DFT results

DFT-r2SCAN gives defect chalcopyrite HgIn₂Se₄ a V/N of 29.4 A^3/atom. As measured, it has a volume of 28.00 Å³/atom (diffraction).
HSE06+D3 gives Tl₅Lu₃Y₂O₁₀ [C2/m] a computed minimum direct energy gap of 2.62 eV, a mass per unit volume of 9.61 g/cc and an energy above the convex hull of competing phases of 40 meV atom⁻¹.